Calculated properties

crystal; symmetry; functional; remark; result; experiment
Co2FeSc; Fm-3m, cubic; r²SCAN; -; "largest site-resolved magnetic moment 3.09 Bohr magnetons; saturation magnetization 1.11 T; magnitude of the spin polarization at the Fermi level 59 %; energy advantage of parallel spin alignment over the best alternative arrangement 208 meV per magnetic atom"; -
MgFeTi4O10; Amm2; r²SCAN; -; "largest site-resolved magnetic moment 3.41 Bohr magnetons; saturation magnetization 0.00 T; energy advantage of parallel spin alignment over the best alternative arrangement -28 meV per magnetic atom"; -
FeSb4; C2/m; r²SCAN; -; "largest site-resolved magnetic moment 2.29 Bohr magnetons; saturation magnetization 0.00 T; magnitude of the spin polarization at the Fermi level 0.00 %; energy advantage of parallel spin alignment over the best alternative arrangement -7 meV per magnetic atom"; -
MgNi4O9; P2/c, monoclinic; r²SCAN+U; -; "largest site-resolved magnetic moment 1.60 Bohr magnetons; saturation magnetization 0.53 T; energy advantage of parallel spin alignment over the best alternative arrangement 15 meV per magnetic atom"; -
Sn3Al2Co3Mg4O16; Cm, monoclinic; r²SCAN+U; -; "largest site-resolved magnetic moment 2.58 Bohr magnetons; saturation magnetization 0.00 T; energy advantage of parallel spin alignment over the best alternative arrangement -5 meV per magnetic atom"; -
Fe2GeO4; Fd-3m; r²SCAN+U; -; "largest site-resolved magnetic moment 3.48 Bohr magnetons; saturation magnetization 0.00 T; energy advantage of parallel spin alignment over the best alternative arrangement -3 meV per magnetic atom"; ordered moment = 3 μB (for Fe, give or take 0.1, in a non-coplanar order with six propagation vectors, by neutron diffraction, on a single crystal)
LaY2Mg2; Cmcm; r²SCAN; the magnetic order is undecided; "largest site-resolved magnetic moment 0.11 Bohr magnetons; saturation magnetization 0.05 T; magnitude of the spin polarization at the Fermi level 2 %; energy advantage of parallel spin alignment over the best alternative arrangement 2 meV per magnetic atom"; -
kagome Fe3Sn2; R-3m; r²SCAN; -; "largest site-resolved magnetic moment 2.64 Bohr magnetons; saturation magnetization 1.04 T; magnitude of the spin polarization at the Fermi level 23 %; energy advantage of parallel spin alignment over the best alternative arrangement 10 meV per magnetic atom"; ordered moment = 2.1 μB (single crystal, for Fe, 5 K, saturation magnetization per Fe), net moment = 1.26 μB/atom (roughly, at 5 K, by magnetometry, on a single crystal)
Mn2Ge; P63/mmc; r²SCAN; -; "largest site-resolved magnetic moment 3.69 Bohr magnetons; saturation magnetization 0.00 T; magnitude of the spin polarization at the Fermi level 0.00 %; energy advantage of parallel spin alignment over the best alternative arrangement -58 meV per magnetic atom"; -
TcAg6F12; R-3, rhombohedral; r²SCAN; -; "largest site-resolved magnetic moment 1.66 Bohr magnetons; saturation magnetization 0.04 T; magnitude of the spin polarization at the Fermi level 100 %; energy advantage of parallel spin alignment over the best alternative arrangement 54 meV per magnetic atom"; -
MnCuTlS2; I-4m2, tetragonal; r²SCAN; -; "largest site-resolved magnetic moment 3.92 Bohr magnetons; saturation magnetization 0.00 T; energy advantage of parallel spin alignment over the best alternative arrangement -177 meV per magnetic atom"; -
NiAs-type NiTe; P63/mmc; r²SCAN; the magnetic order is undecided; "largest site-resolved magnetic moment 0.46 Bohr magnetons; saturation magnetization 0.00 T; magnitude of the spin polarization at the Fermi level 0.00 %; energy advantage of parallel spin alignment over the best alternative arrangement -2.5 meV per magnetic atom"; -
AlNi6Te2; I4mm, tetragonal; r²SCAN+rVV10; the magnetic order is undecided; "largest site-resolved magnetic moment 0.24 Bohr magnetons; saturation magnetization 0.00 T; magnitude of the spin polarization at the Fermi level 0.00 %; energy advantage of parallel spin alignment over the best alternative arrangement 0.0 meV per magnetic atom"; -
AlCoFeMn; F-43m, cubic; r²SCAN; -; "largest site-resolved magnetic moment 3.19 Bohr magnetons; saturation magnetization 0.73 T; magnitude of the spin polarization at the Fermi level 90 %; energy advantage of parallel spin alignment over the best alternative arrangement -63 meV per magnetic atom"; saturation moment per atom = 0.775 μB (5 K, SQUID magnetometry)
Ga5Fe6; C2/m, monoclinic; r²SCAN; -; "largest site-resolved magnetic moment 2.74 Bohr magnetons; saturation magnetization 1.20 T; magnitude of the spin polarization at the Fermi level 42 %; energy advantage of parallel spin alignment over the best alternative arrangement 83 meV per magnetic atom"; -
Y2FeSbO7; Imma; r²SCAN+U; -; "largest site-resolved magnetic moment 4.02 Bohr magnetons; saturation magnetization 0.00 T; energy advantage of parallel spin alignment over the best alternative arrangement -59 meV per magnetic atom"; -
InRuO4; P21/c; r²SCAN; -; "largest site-resolved magnetic moment 1.43 Bohr magnetons; saturation magnetization 0.00 T; energy advantage of parallel spin alignment over the best alternative arrangement -129 meV per magnetic atom"; -
chlormanganokalite (potassium hexachloromanganate(II)); -; r²SCAN; the magnetic order is undecided; "largest site-resolved magnetic moment 4.47 Bohr magnetons; saturation magnetization 0.00 T; energy advantage of parallel spin alignment over the best alternative arrangement 0.0 meV per magnetic atom"; -
PtMnNd2O6; P2_1/c, monoclinic; r²SCAN+U; 4f moments left out; "largest site-resolved magnetic moment 4.06 Bohr magnetons; saturation magnetization 0.00 T; energy advantage of parallel spin alignment over the best alternative arrangement -25 meV per magnetic atom"; -
Gd7Ni2Te2; Imm2; r²SCAN; the magnetic order is undecided; "largest site-resolved magnetic moment 7.54 Bohr magnetons; saturation magnetization 2.13 T; magnitude of the spin polarization at the Fermi level 5 %; energy advantage of parallel spin alignment over the best alternative arrangement 3 meV per magnetic atom"; -
alpha-samarium; -; r²SCAN; 4f moments left out; "largest site-resolved magnetic moment 0.22 Bohr magnetons; saturation magnetization 0.00 T; magnitude of the spin polarization at the Fermi level 0.00 %; energy advantage of parallel spin alignment over the best alternative arrangement -21 meV per magnetic atom"; ordered moment = 0.1 μB (rhombohedral, for Sm)
C15 Fe2Y; -; r²SCAN; -; "largest site-resolved magnetic moment 2.58 Bohr magnetons; saturation magnetization 0.87 T; magnitude of the spin polarization at the Fermi level 75 %; energy advantage of parallel spin alignment over the best alternative arrangement 81.2 meV per magnetic atom"; ordered moment = 1.77 μB (cubic, for Fe, from net magnetization and neutron Y moment), saturation moment per atom = 0.9333 μB
Pt6FeTa; P4/mmm, tetragonal; r²SCAN; -; "largest site-resolved magnetic moment 3.52 Bohr magnetons; saturation magnetization 0.40 T; magnitude of the spin polarization at the Fermi level 41 %; energy advantage of parallel spin alignment over the best alternative arrangement 19 meV per magnetic atom"; -
GaMnCuS3; I-42d, tetragonal; r²SCAN; -; "largest site-resolved magnetic moment 4.09 Bohr magnetons; saturation magnetization 0.00 T; energy advantage of parallel spin alignment over the best alternative arrangement -122 meV per magnetic atom"; -
MnCa3O4; C2/m, monoclinic; r²SCAN; -; "largest site-resolved magnetic moment 4.29 Bohr magnetons; saturation magnetization 0.00 T; energy advantage of parallel spin alignment over the best alternative arrangement -6 meV per magnetic atom"; -
InZnTi2; P4/mmm, tetragonal; r²SCAN; -; "largest site-resolved magnetic moment 0.86 Bohr magnetons; saturation magnetization 0.00 T; magnitude of the spin polarization at the Fermi level 0.00 %; energy advantage of parallel spin alignment over the best alternative arrangement -7 meV per magnetic atom"; -
CrRbF6; R-3, rhombohedral; r²SCAN+U; the magnetic order is undecided; "largest site-resolved magnetic moment 0.87 Bohr magnetons; saturation magnetization 0.10 T; energy advantage of parallel spin alignment over the best alternative arrangement 0.0 meV per magnetic atom"; -
LiFeMoO4Cl; P21/m; r²SCAN+U; -; "largest site-resolved magnetic moment 3.39 Bohr magnetons; saturation magnetization 0.00 T; energy advantage of parallel spin alignment over the best alternative arrangement -21 meV per magnetic atom"; -
VPdO4; I4_1md, tetragonal; r²SCAN; -; "largest site-resolved magnetic moment 0.64 Bohr magnetons; saturation magnetization 0.00 T; energy advantage of parallel spin alignment over the best alternative arrangement -13 meV per magnetic atom"; -
Ce2CO; I4_1/amd, tetragonal; r²SCAN; -; "largest site-resolved magnetic moment 0.59 Bohr magnetons; saturation magnetization 0.24 T; magnitude of the spin polarization at the Fermi level 63 %; energy advantage of parallel spin alignment over the best alternative arrangement 14 meV per magnetic atom"; -
CrMn2O6; P-31m, trigonal; r²SCAN; the magnetic order is undecided; "largest site-resolved magnetic moment 2.34 Bohr magnetons; saturation magnetization 0.00 T"; -
Pd9MnLa2; P4/mmm, tetragonal; r²SCAN; the magnetic order is undecided; "largest site-resolved magnetic moment 4.28 Bohr magnetons; saturation magnetization 0.00 T; magnitude of the spin polarization at the Fermi level 0.00 %; energy advantage of parallel spin alignment over the best alternative arrangement -4 meV per magnetic atom"; -